crystal; space group; method; result; lab value
marcasite-type CrSb2; -; PBE; volume 23.1 Å³ per atom; volume 22.59 Å³/atom (diffraction)
KCuRu2O6; C2/m; r2SCAN+rVV10; volume 14.4 Å³ per atom; -
FeRu4Si3; Im-3m; r2SCAN+rVV10; formation energy from the elements -0.58 eV per atom; -
TlBr2; I41/a; PBE; magnetization M 0.00 μ_B/atom; -